| Compound | Symmetry | System | Functional | Remark | Result | expt. |
|---|---|---|---|---|---|---|
| L12 FeNi$_{3}$ | - | - | LDA | doubtful: it includes the strain energy of another functional's geometry | formation energy from the elements 0.0 eV per atom | - |
| GeSiO$_{4}$ | P2$_{1}$/c, no. 14 | (0 1 0) face, slab thickness = 6.5 Å | GGA-PBEsol | - | CBM depth below vacuum 5.5 eV | - |
| TiZrPb$_{2}$O$_{6}$ | I4mm, no. 107 | - | WC | - | calculated band-gap energy 2.2 eV | - |
| β-Ga$_{2}$O$_{3}$ | - | (1 0 0) face, slab thickness = 17.9 Å | GGA-PBE | - | CBM depth below vacuum 4.7 eV | electron affinity = 4 eV (single crystal, (100) face, photoemission spectroscopy) |
| SrF$_{2}$ | - | (111)-oriented film, with a thickness of about 10 Å | GGA-PBEsol | - | calculated lowest direct bandgap 6.566 eV | - |
| Cr$_{2}$Li$_{3}$NaO$_{8}$ | C2/m, no. 12 | - | PBE+U | doubtful: it includes the strain energy of another functional's geometry | Na$_{2}$CrO$_{4}$–Li$_{2}$CrO$_{4}$ mixing energy (Cmcm endmembers as reference) 0.237 meV atom⁻¹ | - |
| B2 AlFe | - | (1 1 0) face, slab thickness = 8.1 Å | GGA-PBE | - | average nearest-neighbor distance 2.504 Å; film thickness (nucleus to nucleus) 6.579 Å; separation of the closest pair of atoms 2.494 Å | - |
| Ag$_{2}$Na | Fd$\bar{3}$m, no. 227 | neutral Na-site vacancy (VNa), supercell of 24 atoms | r²SCAN | - | average displacement of first-nearest-neighbor atoms away from the defect site -0.026 Å; max. displacement of host atoms 0.181 Å | - |
| K$_{4}$ZnP$_{2}$ (potassium zinc phosphide) | R$\bar{3}$m | (11$\bar{2}$0) surface plane, 5.7-Å-thick slab | HSE06@PBE | - | CBM depth below vacuum 1.4 eV | - |
| InBiS$_{3}$ | P2$_{1}$/m, no. 11 | (0 1 0) face, slab thickness = 5.8 Å | GGA-PBEsol | - | surface energy σ 0.5 J m-2 | - |
| Mg2Ti3O8 | C2/m | (100) surface, 14.6 Å film | PBE+U | - | CBM depth below vacuum 2.7 eV | - |
| AgMo | P2$_{1}$/m, no. 11 | - | GGA-PBEsol | - | min. optical phonon freq. at Γ (imag. as negative) 97.20 cm^-1 | - |
| Ru$_{8}$Ge$_{2}$BP | I4mm, no. 107 | - | PET-OMat-S (machine-learned potential) | doubtful: the cell and its end members may not have kept one structure | Ru$_{4}$GeP–Ru$_{4}$GeB mixing energy (P4mm endmembers as reference) 6.107 meV atom⁻¹ | - |
| Zn$_{5}$Mg$_{3}$O$_{8}$ | Imm2, no. 44 | - | GGA-PBE | - | cell length a 6.589 Å; length of lattice vector b 7.908 Å; unit-cell parameter c 7.900 Å | - |
| Ti$_{2}$SiGe | C2/m, no. 12 | neutral Ti-site vacancy (VTi), 28-atom simulation cell, with respect to the elemental phases | GGA-PBEsol | doubtful: the cell's symmetry or starting geometry may have kept it from a lower structure | ΔE$_{f}$ 1.9 eV | - |
| CaCO$_{3}$ | Pnma, no. 62 | - | r²SCAN | - | calculated band-gap energy 5.4 eV | - |
| ilmenite-type TiZnO$_{3}$ | R$\bar{3}$, no. 148 | (0001) face, slab thickness = 18.4 Å | PBE+U | - | CBM depth below vacuum 2.7 eV | - |
| GaScMgO$_{4}$ | R3m, no. 160 | (11$\bar{2}$0) face, slab thickness = 6.6 Å | r²SCAN | - | surface energy σ 1.4 J m-2 | - |
| GeS | - | Pb substituting for Ge in a sheet, 1 in 16 | GGA-PBEsol | doubtful | valence band maximum below the vacuum level 5.1 eV | - |
| Al$_{9}$Fe$_{2}$Ba | P6/mmm, no. 191 | Cu substitutional on Fe (CuFe), Cu doping level: 25% | MS2 | - | D(E) averaged from about 0.4 eV below to about 0.4 eV above E$_{F}$ 0.284 states/eV per atom | - |
| TiWCo6 | P4/mmm | Hf substituting for Ti, 1 in 4 | GGA-PBE | - | D(E) averaged from about 0.4 eV below to about 0.4 eV above E$_{F}$ 1.081 states/eV per atom | - |
| Ga$_{3}$AlP$_{4}$ | P$\bar{4}$3m, no. 215 | - | SCAN | - | atomic volume 21 Å^3/atom | - |
| BiNaCs$_{2}$F$_{6}$ | P4/mmm, no. 123 | neutral Cs-site vacancy (VCs), supercell of 30 atoms | GGA-PBEsol | doubtful: the moment doesn't fit the electron count, so bands are partly filled on this k-mesh | net magnetic moment of the simulation cell (spin only) 0.553 Bohr magnetons; maximum local spin moment 0.092 Bohr magnetons | - |
| B3 AlAs | - | (1 1 0) face, slab thickness = 10.0 Å | GGA-PBE | - | CBM depth below vacuum 4.4 eV | AlAs (F-43m): electron affinity = 3.5 eV (approximate value) |